Calculated properties

BAl2N3 [No. 9], -1% biaxial strain in the (100) plane | r2SCAN | lowest optical phonon at the zone centre (negative if imaginary) 257.5 cm⁻¹ | mean electronic relative permittivity 4.465 | long-wavelength refractive index (mean over directions) 2.113
Nb6As5P [No. 189] | MS0 | volume 17.0 Å³ per atom
TaScO4 [No. 36] | r2SCAN | volume 12.6 Å³ per atom
Zr2Ta2CN [P2/m] | HSE06 | density of states within about 0.2 eV of the Fermi level 0.336 states/eV per atom
rocksalt PbSe [No. 225], -1.2% biaxial strain in the (110) plane | PBEsol (remark: without LO-TO splitting) | highest zone-center phonon frequency 68 cm⁻¹ [experiment: unstrained PbSe (Fm-3m): zone-centre TO phonon 44 cm⁻¹ (300 K)]
LaScNb2O8 [I-4] | PBEsol | lowest optical phonon at the zone centre (negative if imaginary) 83.80 cm⁻¹ | mean electronic relative permittivity 5.282 | long-wavelength refractive index (mean over directions) 2.298 | birefringence (extraordinary less ordinary index) -0.080
Zn2Cd2Se3Te [No. 5] | HSE06 | computed smallest direct gap 1.706 eV | hole mass (harmonic mean over directions) 0.286 m_e
MoSi2 [Cmcm] | r2SCAN | density 6.214 g/cm³ | mean distance to the nearest neighbour 2.578 Å | lattice constant a 3.212 Å | lattice constant b 12.35 Å | lattice constant c 4.098 Å | mean distance from the Mo site to its 10 nearest neighbours 2.619 Å [experiment: MoSi2 (tetragonal C11, I4/mmm): density 6.3 g/cm³ (directly measured)]
Lu2NbVO8 [I-4] | r2SCAN | volume 11.7 Å³ per atom
GeSe [No. 166], on the lattice of GeTe | r²SCAN+rVV10 (remark: without LO-TO splitting) | highest zone-center phonon frequency 221 cm⁻¹ [experiment: unstrained GeSe (gamma, hexagonal layered, P63mc): highest zone-centre phonon 269 cm⁻¹ (Raman spectroscopy)]
TiAuIn [F-43m], +2% biaxial strain in the (001) plane | mTASK | computed band gap 0.59 eV
Li2O [No. 225], +2.4% biaxial strain in the (110) plane, other dimensions held | PBEsol | lowest optical phonon at the zone centre (negative if imaginary) 383.4 cm⁻¹ | mean electronic relative permittivity 2.960 | long-wavelength refractive index (mean over directions) 1.720 [experiment: unstrained Li2O (Fm-3m): electronic permittivity 2.68 (infrared reflectivity), refractive index 1.644 (at 589.3 nm, 293 K)]
Rb2PdS2 [Immm], +0.5% uniaxial strain along [100] | r²SCAN+SOC | volume 26.6 Å³ per atom
monoclinic Ga2S3, +2.4% biaxial strain in the (001) plane, other dimensions held | PBEsol | static dielectric constant 10.3 [experiment: unstrained Ga2S3 (γ, F-43m): static permittivity 7.5 (298 K, infrared reflectivity)]
ZrCoCuZn [F-43m] | HSE06 (remark: without LO-TO splitting) | highest zone-center phonon frequency 233 cm⁻¹
SrSiN2 [No. 122] | RPA@r²SCAN | formation energy -1.26 eV per atom
TiSi2C3 [P3m1] | GLLB-SC (remark: doubtful) | mean electron effective mass 0.98 electron masses
GaAl3N2Bi2 [Cmm2] | LDA (remark: without LO-TO splitting) | highest zone-center phonon frequency 757 cm⁻¹
CrMoV2 [No. 216], +3% biaxial strain in the (001) plane, other dimensions held | PET-OMat-S (machine-learned potential) | energy relative to the unstrained cell 34.01 meV/atom | mean in-plane stress, positive in tension 12.68 GPa
Al2MnTe4 [No. 121] | PET-OMat-S (machine-learned potential) | volume 32.2 Å³ per atom
Ni2Nb2Y [No. 139] | MACE-MPA-0 (machine-learned potential) | elastic constant C11 119.5 GPa | elastic constant C12 132.1 GPa | elastic constant C13 108.9 GPa | elastic constant C33 177.6 GPa | elastic constant C44 39.74 GPa
InAl3N4 [P3m1], at 4 GPa | PET-OMAD-S (machine-learned potential) | volume 11.4 Å³ per atom
Al2B2N2SbAs [No. 8] | optB88-vdW | density of states within about 0.2 eV of the Fermi level 0.039 states/eV per atom
VTaNb [No. 74] | MACE-MPA-0 (machine-learned potential) (remark: without LO-TO splitting) | highest zone-center phonon frequency 220 cm⁻¹